- Ag$_{2}$Pb$_{3}$ (space group P6$_{3}$/mmc, No. 194): PET-OMAD-S (machine-learned potential) incompressibility 51 GPa
- BiHInRb (space group P3m1, No. 156): rev-vdW-DF2 incompressibility 19 GPa
- Ba$_{3}$EuO$_{10}$Ti$_{4}$ (space group I4/mmm, No. 139): MACE-MPA-0 (machine-learned potential) incompressibility 116 GPa
- Hg$_{2}$MgS$_{6}$Zn$_{3}$ (space group P1, No. 1): hybrid DFT (HSE06) incompressibility 66 GPa
- AgCu$_{7}$ (space group Fm-3m, No. 225), on the lattice of Pd7Ag: DFT (r2SCAN) incompressibility 38 GPa
- CaNi2Al (space group P4/mmm): DFT (PBEsol) incompressibility 89 GPa
- Sr2ZnGeN (space group P21/m): DFT (r2SCAN) incompressibility 51 GPa
- LaO$_{4}$W (space group Cmmm, No. 65): hybrid DFT (HSE06) incompressibility 176 GPa
- MnSe$_{4}$TeZn$_{4}$ (space group I-4, No. 82): PET-OMat-S (machine-learned potential) incompressibility 51 GPa
- alpha-MoB2 (space group P6/mmm): DFT (r2SCAN) incompressibility 314 GPa; vs measured: bulk modulus = 317 GPa (powder, synchrotron XRD in a diamond anvil cell to 32.1 GPa)
- BaSe$_{3}$W (space group Pm-3m, No. 221): DFT (PBEsol) incompressibility 86 GPa
- CoGeMn (space group I4mm, No. 107): DFT (PBEsol) incompressibility 172 GPa
- Fe$_{5}$Ni$_{6}$Sn (space group C2/m, No. 12): MACE-MPA-0 (machine-learned potential) incompressibility 165 GPa
- Ge$_{7}$SSe$_{5}$Te (space group R3m, No. 160): PET-OMAD-S (machine-learned potential) incompressibility 43 GPa
- FeGa$_{3}$Rh$_{2}$ (space group P4/mmm, No. 123): PET-OMat-S (machine-learned potential) incompressibility 177 GPa
- Ag2SnTe3 (space group Cmc21): PET-MAD-S 1.6 (machine-learned potential) incompressibility 42 GPa